MgRbK3P2 (space group R3m) / HSE06 / calculated direct gap Eg,dir 1.264 eV
Al3Ga4PAs6 (space group R3m) / LDA / calculated direct gap Eg,dir 0.873 eV
HgGeS (space group Cmcm) / AM05 (remark: doubtful: the gap is so narrow that the bands may be crossed or inverted) / calculated direct gap Eg,dir 0.648 eV
CsSrCO3F (space group P-6m2), -3% biaxial strain in the (11-20) plane, other dimensions held / HSE06 / calculated direct gap Eg,dir 6.218 eV / energy relative to the unstrained structure 13.07 meV atom⁻¹ / mean in-plane stress σ∥ (positive = tensile) -3.866 GPa
Cu2SiS2Se (space group Imm2) / r²SCAN / calculated direct gap Eg,dir 0.576 eV
Al5P2As3 (space group Imm2) / r²SCAN0 / calculated direct gap Eg,dir 2.896 eV
ZnO (space group P3m1), +3.6% biaxial (0001) strain at constant perpendicular cell length / HSE06 / calculated direct gap Eg,dir 2.304 eV / median optical excitation energy 9.321 eV [measured: unstrained ZnO (adamantine, P63mc): band gap 3.3 eV (300 K)]
C7H7NO3S (space group P-1), at 6 GPa / GW (G0W0@r²SCAN) / calculated direct gap Eg,dir 3.782 eV
cubic Ba2BiTaO6 (space group Fm-3m), at 10 GPa / HSE06 / calculated direct gap Eg,dir 3.472 eV / orientationally averaged effective hole mass (harmonic average) 0.338 m_e [measured: Ba2BiTaO6 (R-3): band gap 3.2 eV (film, 40 nm, optical absorption)]
SnPb3Se2Te2 (space group R3m) / HSE06 / calculated direct gap Eg,dir 0.754 eV
SiO2 (space group P212121), under biaxial strain of -1% in the (010) plane / HSE06 / calculated direct gap Eg,dir 7.569 eV [measured: unstrained SiO2 (P42/mnm): optical gap 8.75 eV (single crystal, 290 K, optical absorption threshold)]
HgSe (space group P3221), +0.8% uniaxial strain along [1-100] / HSE06 / calculated direct gap Eg,dir 2.090 eV [measured: unstrained HgSe (F-43m): band gap 0.0 eV (zero-gap material)]
SO2Cl2 (space group Fdd2), pressurized to 4 GPa / r²SCAN+D3(BJ) (remark: doubtful: it relaxed to a cell whose proportions differ from the given one's by over 8%) / calculated direct gap Eg,dir 4.484 eV
PtHf3S2Se6 (space group P2/m), uniaxial strain ∥ [010]: -1% / r²SCAN50 / calculated direct gap Eg,dir 3.113 eV
C10H8As3O6Ta (space group C2) / HISS / calculated direct gap Eg,dir 2.771 eV
C5H10N2Se2 (space group C2/c), cell parameters taken from C5H10N2S2 / r²SCANh / calculated direct gap Eg,dir 3.610 eV
C4Se6 (space group P21/c), pressurized to 2 GPa / rVV10 / calculated direct gap Eg,dir 0.959 eV
tetragonal SiS2, pressurized to 3 GPa / DD-PBE0 / calculated direct gap Eg,dir 4.198 eV
Ca4Ga6O12S (space group I-43m) / DD-r²SCANH / calculated direct gap Eg,dir 5.650 eV / median optical excitation energy 11.92 eV
Al2MgSe2S2 (space group C2) / MS2 / calculated direct gap Eg,dir 3.269 eV
MgSiO3 post-perovskite (space group Cmcm), uniaxial strain ∥ [100]: -1.2% / LDA / calculated direct gap Eg,dir 5.108 eV [measured: unstrained MgSiO3 (enstatite, Pbca): band gap 8.8 eV (300 K, normal-incidence specular reflectance)]
CuLaSrS3 (space group Cmcm), uniaxial strain ∥ [010]: -0.8% / HSE06 / calculated direct gap Eg,dir 2.593 eV [measured: unstrained CuLaSrS3 (alloy, Pnma): band gap 1.86 eV (diffuse reflectance)]
XeC2O4F2 (space group C2/m), -4.5% biaxial (100) strain at constant perpendicular cell length / LDA / calculated direct gap Eg,dir 2.949 eV
Ta2ZnO6 (space group P42/mnm), +1.5% biaxial (100) strain at constant perpendicular cell length / PBEsol / calculated direct gap Eg,dir 2.744 eV [measured: unstrained Ta2ZnO6 (Pbcn): band gap 4.36 eV]
LiPO2 (space group P21/m) / PBE0 / calculated direct gap Eg,dir 5.579 eV
Ba3Sc2Bi4 (space group C2/m), +1.5% biaxial strain in the (100) plane, other dimensions held / evGW0@r²SCAN (remark: doubtful: the step to a band edge, which was taken from another method's bands, may not hold here) / calculated direct gap Eg,dir 1.191 eV
CrVO4-type GaPO4 (space group Cmcm), on the lattice of AlPO4 / HSE06 / calculated direct gap Eg,dir 6.062 eV [measured: unstrained GaPO4 (P3121): band gap 7.1 eV]
IrNbPb2O6 (space group Fm-3m) / HSE06 / calculated direct gap Eg,dir 2.086 eV
Sn2ZrPbO6 (space group P4mm) / QSGW / calculated direct gap Eg,dir 4.192 eV
In5Br4I (space group C2/m), +3.6% shear strain between [001] and [010] / PBEsol / calculated direct gap Eg,dir 0.763 eV
Cd8S5Se2Te (space group P3m1) / sX-LDA / calculated direct gap Eg,dir 0.253 eV
NbAlBa2O6 (space group Fm-3m) / PBEsol / calculated direct gap Eg,dir 3.080 eV